DFT results

formula & space group & case & method & result & expt. \\
\hline
AsPTa$_2$ & Imm2, #44 & - & MACE-MPA-0 (machine-learned potential) & volume per atom 16.5 Å³/atom & - \\
TaW$_3$ & R-3m, #166 & - & DFT-PBE & N(E) within ~0.4 eV of E$_F$ 0.411 states/eV per atom & - \\
Br$_6$CsRbSn$_2$ & P4/mmm, #123 & m/n superlattice, m = 1, n = 1 & PET-OMAD-S (machine-learned potential) & formation enthalpy -1.31 eV atom⁻¹ & - \\
MgTe & Fm-3m & - & PBE+D2 & volume per atom 26.2 Å³/atom & MgTe (P63mc): volume = 32.42 Å³/atom (diffraction) \\
Sc2TaNbRu4 & P4/mmm & 1 + 1 superlattice & DFT-PBEsol & elastic-constant Debye temperature T$_D$ 424.3 K & - \\
yttrium nickelate & P6$_3$/mmc, #194 & - & DFT (LDA) & volume per atom 11.4 Å³/atom & - \\
cesium tetrafluoroaluminate & I-4m2, #119 & - & PET-MAD-S 1.6 (machine-learned potential) & formation enthalpy -3.55 eV atom⁻¹ & - \\
EuSrTl$_4$ & P-6m2, #187 & m/n superlattice, m = 1, n = 1 & DFT-PBEsol & largest on-site spin moment 6.622 Bohr magnetons & - \\
Al$_3$AsPSb & P3m1, #156 & - & DFT-PBEsol & volumetric mass density 3.550 g/cc; mean nearest-neighbour (NN) spacing 2.450 Å; a-axis length 4.076 Å; c lattice constant 10.03 Å; average bond length from Al to its 4 closest atoms 2.503 Å & - \\
Mo$_2$Re$_2$S$_2$Se$_5$Te & P3m1, #156 & m/n superlattice, m = 2, n = 2 & PBE+D3(BJ) & volumetric mass density 8.250 g/cc; mean nearest-neighbour (NN) spacing 2.495 Å; a-axis length 3.266 Å; c lattice constant 25.08 Å; average bond length from Mo to its 6 closest atoms 2.540 Å; average bond length from Re to its 6 closest atoms 2.494 Å & - \\
Al$_6$AuSn & P4/mmm, #123 & m/n superlattice, m = 1, n = 1 & PET-OMat-S (machine-learned potential) & VRH shear modulus G 14.42 GPa; Hill-averaged Young's modulus 40.39 GPa; ν$_H$ 0.401; longitudinal wave velocity of the polycrystalline aggregate 3.984 km s⁻¹; transverse wave speed c$_T$ in a polycrystalline solid 1.623 km s⁻¹; elastic-constant Debye temperature T$_D$ 208.3 K & - \\
AlCd$_2$Cu$_2$InMn$_2$ & P4mm, #99 & m/n superlattice, m = 1, n = 1 & DFT-PBEsol & formation enthalpy 0.08 eV atom⁻¹ & - \\
PtNiSi2 & Pmn21 & - & DFT-PBEsol & theoretical band gap E$_g$ 0.00 eV & - \\
tetragonal rutile vanadium dioxide & - & - & DFT-PBEsol & formation enthalpy -2.47 eV atom⁻¹ & formation enthalpy = -2.46 eV/atom (tetragonal) \\
dihafnium nitride & P4$_2$/mnm, #136 & - & SevenNet-l3i5 (machine-learned potential) & volume per atom 15.5 Å³/atom & - \\
Co$_6$NiPd & Pmm2, #25 & m/n superlattice, m = 1, n = 1 & SevenNet-l3i5 (machine-learned potential) & formation enthalpy 0.04 eV atom⁻¹ & - \\